Crystal	Symmetry	System	Method	Remark	Result	measured
InS	-	free-standing 2D crystal, +3.2% uniaxial strain in its plane, at right angles to a shortest lattice vector, other dimensions held	r2SCAN	-	average electron effective mass 0.24 mₑ	-
Al4Co6TaTi	Pmm2	-	r2SCAN	-	DOS near EF (about ±0.4 eV) 0.334 states/eV per atom; electron spin polarization in an energy window around EF 58.45 %; largest local spin magnetic moment μ_spin 0.909 μB	-
Au	Im-3m	-	RPBE+D3	-	theoretical energy band gap 0.00 eV	Au (Fm-3m): band gap = 0 eV (a metal, no gap)
NbO5Ta	P21/m	-2.4% uniaxial strain along [010]	HSE06@PBE	-	theoretical Eg (direct) 4.786 eV	-
Mo3Ni2Al4	C222	-	EAM (force field)	-	volume 16.1 Å³ per atom	-
TiMoTe4	P-6m2	+1.5% biaxial strain in the (0001) plane	rev-vdW-DF2	-	unit-cell edge length a 3.691 Å; c 13.66 Å; theoretical density 6.738 g/cm^3; average nearest-neighbour interatomic distance 2.773 Å; smallest first-neighbour distance of molybdenum 2.766 Å; distance from Mo to its farthest first-shell neighbor 2.766 Å	-
CdPbSeTe	P3m1	on the lattice of CdHgSeTe	PBE	without LO-TO splitting	highest-frequency Γ mode without LO–TO splitting 182 cm-1	-
AgBr2Cu	P3m1	-	optB88-vdW	-	orientationally averaged effective hole mass (harmonic average) 0.692 mₑ	-
ordered SnGe0.5Si1.5N4	Pm	-3% biaxial strain in the (010) plane	PBE	-	distance from N to its farthest first-shell neighbor 2.066 Å; out-of-plane strain ε⊥ for the (010) orientation 1.139 %	-
O3SiZn ilmenite	-	-	GW (G0W0@PBE)	-	theoretical energy band gap 6.19 eV	-
CCrTi3Zn2	Fd-3m	-	PBE	-	volume 13.9 Å³ per atom	-
Co5Cu	P-6m2	+1.5% biaxial strain in the (0001) plane	PBE	-	out-of-plane strain ε⊥ for the (0001) orientation -0.908 %	-
BaSrZr2O6	Fm-3m	-2.4% biaxial strain in the (001) plane	rigid-ion Morse (force field)	-	energy difference ΔE with respect to the unstrained lattice 25.18 meV/atom; average in-plane stress (σxx + σyy)/2 (tensile > 0) -12.29 GPa	-
LiPtAuGa	F-43m	-	TPSS	-	DOS near EF (about ±0.2 eV) 0.328 states/eV per atom; mean Fermi speed 10.10 10⁵ m/s	-
Hf2S6Ti	-	free-standing 2D crystal	HSEsol	-	valence band maximum below the vacuum level 6.65 eV	-
Mo6AlSi	Pm-3	-	PBE	-	DOS near EF (about ±0.2 eV) 0.515 states/eV per atom	-
O6PbSr2Ti	P4/mmm	-	PBEsol0	-	theoretical Eg (direct) 3.091 eV	-
dolomite-type B2BaO6Ti	R-3	+1% uniaxial strain along [0001]	PBEsol	-	volume 12.0 Å³ per atom	unstrained B2BaO6Ti (R-3): volume = 11.92 Å³/atom (diffraction)
ordered Mg0.25Zn0.75O	P3m1	-1% biaxial strain in the (0001) plane	r2SCAN	-	out-of-plane strain ε⊥ for the (0001) orientation 1.002 %	-
Sc3Al2N5	R-3m	-1.5% biaxial strain in the (0001) plane	PBEsol	-	unit-cell edge length a 3.013 Å; c 37.32 Å; theoretical density 4.396 g/cm^3; average nearest-neighbour interatomic distance 2.118 Å; smallest first-neighbour distance of scandium 2.182 Å; distance from Sc to its farthest first-shell neighbor 2.184 Å	-
TiCoGa5	P4/mmm	-2% uniaxial strain along [001]	PBEsol	-	DOS near EF (about ±0.2 eV) 0.436 states/eV per atom	-
ordered Sn0.75Ge0.25O	Cm	-1% uniaxial strain along [001]	rev-vdW-DF2	-	theoretical Eg (direct) 1.573 eV	-
AlO3Sc	R3	R3 order with 62% unlike pairs	rigid-ion Morse (force field)	-	volume 10.1 Å³ per atom	AlO3Sc (Pnma): volume = 9.30 Å³/atom (diffraction)
CrPtS4	P2/m	-	LDA	-	magnetic moment per atom 0.39 μB per atom	-
FeNi6Pt	P4/mmm	-4.5% biaxial strain in the (001) plane	PET-OMat-S (machine-learned potential)	-	energy difference ΔE with respect to the unstrained lattice 44.08 meV/atom; average in-plane stress (σxx + σyy)/2 (tensile > 0) -15.04 GPa	-
HfTi3O8	Cmmm	+3% biaxial strain in the (100) plane, other dimensions held	PBE+U	-	average electron effective mass 1.18 mₑ	-
NbO4Ti	Cmmm	+2% uniaxial strain along [001]	PBE	-	distance from O to its farthest first-shell neighbor 2.045 Å; mean transverse strain ε_trans -0.648 %	-
rutile SnO2	P42/mnm	+3% uniaxial strain along [001]	PBEsol	-	average electron effective mass 0.16 mₑ	unstrained SnO2 (P42/mnm): electron mass = 0.3 m_e (density-of-states)
S8Sn3Zr	-	free-standing 2D crystal, +1.2% biaxial strain in its plane	PBE	-	conduction band minimum below the vacuum level 6.08 eV	-
AlAs6B5	P-6m2	-	PBE+D3(BJ)	-	volume 19.5 Å³ per atom	-
F4NaSc	R-3m	-	r2SCAN	-	E_form -3.84 eV atom⁻¹	-
LaZn	Pm-3m	-	PBEsol	without LO-TO splitting	highest-frequency Γ mode without LO–TO splitting 123 cm-1	-